Computed values

| compound | space group | case | method | remark | result | experiment |
|---|---|---|---|---|---|---|
| trigonal WNbCN | P3m1, #156 | - | LDA | - | DOS within ~0.2 eV of E_F 0.249 states/eV per atom; mean Fermi velocity ⟨v_F⟩ 3.906 10⁵ m/s | - |
| InAlAsSb | P3m1 | on the lattice of GaAlAsSb | AM05 | - | calculated bandgap 0.3 eV | - |
| trigonal TiO₂ | P3₂21, #154 | +1.2% biaxial strain in the (11-20) plane | PET-OMAD-S (machine-learned potential) | - | energy difference ΔE with respect to the unstrained lattice 1.467 meV/atom; avg. in-plane stress (+ = tension) 1.029 GPa | - |
| rhombohedral ordered YGa₀.₅In₀.₅N₂ | R3m, #160 | - | PBEsol | - | directional harmonic mean hole mass ⟨1/m_h*⟩⁻¹ 0.631 mₑ | - |
| β-MnO2 | P42/mnm | +1.2% biaxial strain in the (001) plane | MACE-MPA-0 (machine-learned potential) | - | energy difference ΔE with respect to the unstrained lattice 2.194 meV/atom; avg. in-plane stress (+ = tension) 2.909 GPa | - |
| ZrTaGe2 | Pmmm | on the lattice of ZrTaSi2 | PBEsol | - | DOS within ~0.2 eV of E_F 0.500 states/eV per atom | - |
| monoclinic Ti₂ZrPb₃O₉ | Pm, #6 | -1% uniaxial strain along [010] | PBEsol | - | energy difference ΔE with respect to the unstrained lattice 0.598 meV/atom; uniaxial stress (tension positive) -1.403 GPa | - |
| ordered Mo₀.₅W₀.₅S₂ | - | ultrathin sheet | r2SCAN | - | electron affinity χ 4.2 eV | - |
| monoclinic Ti₂FeTe₃Se | Cm, #8 | - | vdW-DF-C09 | - | DOS within ~0.2 eV of E_F 1.058 states/eV per atom; spin polarization P close to the Fermi level -35.53 %; maximum local spin moment 2.587 μB | - |
| rhombohedral Al₂CuCo₂ | R3̄m, #166 | -2.4% biaxial strain in the (0001) plane | EAM (force field) | - | energy difference ΔE with respect to the unstrained lattice 8.275 meV/atom; avg. in-plane stress (+ = tension) -4.463 GPa | - |
| trigonal BiSn₅Cu₃Au₃ | P3m1, #156 | - | r2SCAN | - | DOS within ~0.4 eV of E_F 0.346 states/eV per atom | - |
| MgH4ZnO4 | P2/m | -1.2% biaxial strain in the (100) plane | MACE-MPA-0+D3(BJ) (machine-learned potential) | - | energy difference ΔE with respect to the unstrained lattice 1.462 meV/atom; avg. in-plane stress (+ = tension) -2.471 GPa | - |
| hexagonal W₂CrTi₃N₆ | P6̄, #174 | - | PBE | doubtful: it includes the strain energy of another functional's geometry | heat of formation -0.9 eV/atom | - |
| tetragonal TaTi | P4/mmm, #123 | - | PBE | - | crystallographic density D_x 10.59 g cm⁻³; average nearest-neighbour interatomic distance 2.798 angstrom; cell length a 2.798 angstrom; lattice parameter c 4.586 angstrom; average nearest-neighbor distance at the 12-coordinate Ti site 2.951 angstrom | - |
| orthorhombic TiSO₅ | Pnma, #62 | -2% uniaxial strain along [010] | PBEsol | - | mean atomic volume 14 A^3/atom | unstrained TiSO5 (Pnma): volume = 12.95 Å³/atom (298 K, diffraction) |
| rhombohedral ordered VS₁.₇₅Se₀.₂₅ | R3m, #160 | - | PBE | doubtful | spin polarization P close to the Fermi level 24.81 % | - |
| tetragonal AlCu₂Co₂ | I4/mmm, #139 | - | PBEsol | - | DOS within ~0.2 eV of E_F 1.082 states/eV per atom; spin polarization P close to the Fermi level -66.88 %; maximum local spin moment 0.755 μB | - |
| monoclinic CuNa₂F₄ | P2₁/c, #14 | - | r²SCAN+D3(BJ) | - | maximum local spin moment 0.759 μB | - |
| CsReN2F2 | C2/c | - | PBEsol | - | cell length a 9.232 angstrom; unit-cell parameter b 7.979 angstrom; lattice parameter c 6.511 angstrom; crystallographic density D_x 5.687 g cm⁻³; average nearest-neighbour interatomic distance 2.013 angstrom; lattice parameter β (conventional cell) 110.3 degrees | - |
| L10 FeNi | P4/mmm, #123 | +1% biaxial strain in the (110) plane | PBEsol | - | net magnetic moment μ 1.6 Bohr magnetons per atom | unstrained Fe0.5Ni0.5 (alloy, Fm-3m): saturation moment per atom = 1.65 μB (magnetisation) |
| rhombohedral ordered Al₀.₅In₀.₅N | R3̄m, #166 | - | LAK | - | calculated lowest direct bandgap 2.374 eV | Al0.5In0.5N (alloy, wurtzite, P63mc): optical gap = 2.56 eV (film, sputtered on sapphire, degenerate n-type 10^20-10^21 cm-3, Burstein-Moss shifted) |
| wurtzite ZnSe | - | - | PBE | - | calculated lowest direct bandgap 1.299 eV | band gap = 2.8 eV (wurtzite) |
| cubic MoCaPb₂O₆ | Fm3̄m, #225 | - | r2SCAN | - | heat of formation -2.0 eV/atom | - |
| monoclinic Al₃Cu₃AgPt₅ | P2/m, #10 | -1% biaxial strain in the (100) plane | EAM (force field) | doubtful: it relaxed to a cell whose proportions differ from the given one's by over 8% | energy difference ΔE with respect to the unstrained lattice 2.027 meV/atom; avg. in-plane stress (+ = tension) -2.301 GPa | - |